{"compound": "orthorhombic Cu2 Si1 Te3", "space_group": "Cmc21", "method": "GGA-PBEsol", "Debye temperature (elastic) [K]": 243.9}
{"compound": "trigonal Al1 Ir1", "space_group": "P3m1", "method": "OFR2", "E_f [eV per atom]": -0.4, "experiment": "Al1 Ir1 (Pm-3m): formation enthalpy = -185.5 kJ/mol (powder, direct synthesis calorimetry)"}